Simulation summary

LaCuZnP2 (P3m1) / DFT-HSE06 / theoretical energy band gap 0.49 eV
Cs2SiF6 (Fm-3m) / DFT-r2SCAN / net magnetic moment μ 0.00 μB per atom
hieratite (K2SiF6) / r²SCAN+rVV10 / heat of formation -3.46 eV per atom [measured: formation enthalpy -3.4041 eV/atom (298 K)]
YCuS2 (R3m) / DFT-r2SCAN / calculated density 4.27 g/cm3 / decomposition energy ΔE_d (compound minus competing phases) 85 meV atom⁻¹ / E_coh per atom 5.00 eV per atom
LiScO2 (I4_1/amd), temperature: 300 / Boltzmann equation in PET-MAD (on a structure that the potential relaxed and DFT didn't) / direction-averaged lattice thermal conductivity at 300 K from the phonon BTE with a machine-learning interatomic potential 6.60 W/m-K / phonon thermal conductivity in the direction of highest conductivity at 300 K from Boltzmann transport calculations with an ML potential 7.20 W/m-K / lattice thermal conductivity along the least conductive direction at 300 K (BTE, machine-learned potential) 5.30 W/m-K / max-to-min anisotropy ratio of the phonon thermal conductivity at 300 K from BTE calculations with a machine-learned force field 1.35 / average isotopically pure lattice thermal conductivity at 300 K (BTE, machine-learning potential) 6.60 W/m-K / MLIP-BTE average phonon linewidth normalized by frequency at 300 K 6.6 %
ScOBr (P4/nmm) / DFT-HSE06 / theoretical smallest valence-to-conduction band separation at the same k-point 5.22 eV
α-TiNBr (Pmmn) / r²SCAN+D4 / electron band mass 0.42 m_e
double perovskite LiLa2NbO6 / DFT-HSE06 / theoretical smallest valence-to-conduction band separation at the same k-point 5.15 eV / theoretical band gap including spin-orbit coupling 5.09 eV
ScPt2Si (Cmcm), (131) surface / DFT-r2SCAN / surface formation energy 1.69 J/m^2
Cs2InAlF6 (Fm-3m) / r²SCAN, of the electrons alone, at long wavelengths / optical index n 1.620 / optical birefringence 0.000
ZnTe (F-43m) / r²SCAN+rVV10 (remark: without LO-TO splitting) / ω_max(Γ) 181 1/cm [measured: highest zone-centre phonon 177 cm⁻¹ (zinc blende, single crystal, 300 K, off-resonance Raman)]
δ′-LiAl3 / DFT-r2SCAN / slope of wavenumber versus pressure for the highest mode at the Brillouin zone centre 7.83 cm⁻¹ per GPa / mode Grüneisen parameter of the highest-frequency zone-center phonon 1.45 / smallest zone-centre mode Grüneisen parameter γ_i (ω > 50 cm⁻¹) 1.45 / bulk modulus from hydrostatic compression 70 GPa / frequency of the highest optical mode at q = 0 neglecting LO–TO splitting 377 1/cm
K4BeBi2 (R-3m) / r²SCAN+rVV10 / calculated density 3.34 g/cm3 / decomposition energy ΔE_d (compound minus competing phases) 42 meV atom⁻¹ / E_coh per atom 2.19 eV per atom
Ir2ZnB2 (I4/mmm) / isotropic Eliashberg theory in PBEsol / T_c (isotropic Migdal–Eliashberg) 0.0 K
KLuSe2 (R-3m) / r²SCAN+rVV10 / theoretical energy band gap 2.29 eV
KGaSi (P6_3/mmc) / r²SCAN+rVV10 / calculated density 2.85 g/cm3 / decomposition energy ΔE_d (compound minus competing phases) -27 meV atom⁻¹ / E_coh per atom 3.11 eV per atom